First-principles data

1. ZrSiC₂ in R3m: DFT (PBEsol) cell volume per atom 13.2 A^3/atom
2. rock-salt SrO in Fm-3m: DFT (PBE) cell volume per atom 17.5 A^3/atom [measured: volume = 14.99 Å³/atom (diffraction)]
3. TiAl₂ in I4/mmm: DFT (PBEsol) cell volume per atom 15.9 A^3/atom [measured: TiAl2 (Cmmm): volume = 16.09 Å³/atom (diffraction)]
4. SiC₇ in P4̄3m: PET-OMAD-S (machine-learned potential) cell volume per atom 6.8 A^3/atom